First-principles data

Crystal  Space group  Theory  V/N [Å³/atom]  expt.
α-tantalum hemicarbide  P-3m1, no. 164  PBEsol  13.6  volume 13.77 Å³/atom (293 K, diffraction)
Al5 Cu4 Rh2 Ti1  I4/mmm, no. 139  MACE-MPA-0 (machine-learned potential)  13.4  -
In1 N4 Sc3  C2/c, no. 15  PBEsol  11.5  -
C4 Mo2 Nb1 Ti1  C2/m, no. 12  r2SCAN  10.5  -
PdCuZnAl  P4mm  r2SCAN+D3(BJ)  13.1  -
Co8 Fe2 Ni5 Pd1  Cm, no. 8  PET-OMat-S (machine-learned potential)  11.2  -
PtAu  P4/mmm  PBEsol  15.9  -
KAuCdS2  P2/c  HSE06  27.1  -
Mo1 Ta6  I4/mmm, no. 139  PBEsol  17.3  -
Ca3GeN3  R-3  vdW-DF3-opt2  16.0  -
Ag1 Cr1 Sr1 Te3  P2_1/m, no. 11  r2SCAN  28.0  -
Al1 As3 Cd3 Ga2 Se3  Cm, no. 8  PET-OMat-S (machine-learned potential)  26.5  -